First-principles data

* Ba3Sr3CuSb2 [P-62m]: revTPSS volume 39.1 Å³ per atom
* Ra2Pt [P-3m1]: r2SCAN+rVV10 volume 47.6 Å³ per atom
* CaBe2Ge2-type Ir2LaSi2: r2SCAN meta-GGA volume 17.6 Å³ per atom; vs experiment: Ir2LaSi2 (I4/mmm): volume = 17.18 Å³/atom (diffraction)
* ZnMgO2 [Pmc21, orthorhombic]: HSEsol volume 11.6 Å³ per atom
* Mg3CuLuS5 [Cmcm, orthorhombic]: r2SCAN meta-GGA volume 18.0 Å³ per atom
* ZnMg3O4 [I4/mmm, tetragonal]: r2SCAN+rVV10 volume 9.3 Å³ per atom
* Si4ON4H2 [Cmc21]: r2SCAN+D4 volume 11.6 Å³ per atom
* Zr2CaO5 [Cmcm, orthorhombic]: HSE06 hybrid DFT volume 14.7 Å³ per atom
* Ca23PbW7PoO48 [P-1]: r2SCAN meta-GGA volume 13.0 Å³ per atom
* Sr2AsO4Cl [P21/c, monoclinic]: r2SCAN meta-GGA volume 19.4 Å³ per atom
* Y2SiBr2 [P-3m1]: r2SCAN+D4 volume 29.0 Å³ per atom
* Ra2Ba2O7 [P4/mmm, tetragonal]: HSE06 hybrid DFT volume 18.4 Å³ per atom
* La16Au24Al7Pb [Fmm2]: r2SCAN meta-GGA volume 24.4 Å³ per atom
* strontium diazenide (SrN2) [I4/mmm, tetragonal]: r2SCAN+rVV10 volume 15.2 Å³ per atom
* BeAl2C2 [P3m1]: r2SCAN meta-GGA volume 9.2 Å³ per atom
* Al2La3Se7 [P3, trigonal]: r2SCAN+rVV10 volume 26.5 Å³ per atom
* GeIrO2 [P-3, trigonal]: r2SCAN meta-GGA volume 16.1 Å³ per atom
* Ta5La4PbRb3O21 [P21/m, monoclinic]: r2SCAN meta-GGA volume 16.7 Å³ per atom
* Mn2Co2Al7 [C2/m]: r2SCAN meta-GGA volume 13.6 Å³ per atom
* Ba2ZnTeO6 [Fm-3m]: HSE06 hybrid DFT volume 13.5 Å³ per atom
* GaIn5Zn6As6Te6 [Pm, monoclinic]: r2SCAN+rVV10 volume 27.6 Å³ per atom
* Cu4CaP2 [P42/mnm, tetragonal]: GGA-PBEsol volume 13.8 Å³ per atom
* Cs8PbSn7I8O48 [P312]: r2SCANh volume 18.4 Å³ per atom
* V3CrO9 [C2/c, monoclinic]: r2SCAN meta-GGA volume 14.9 Å³ per atom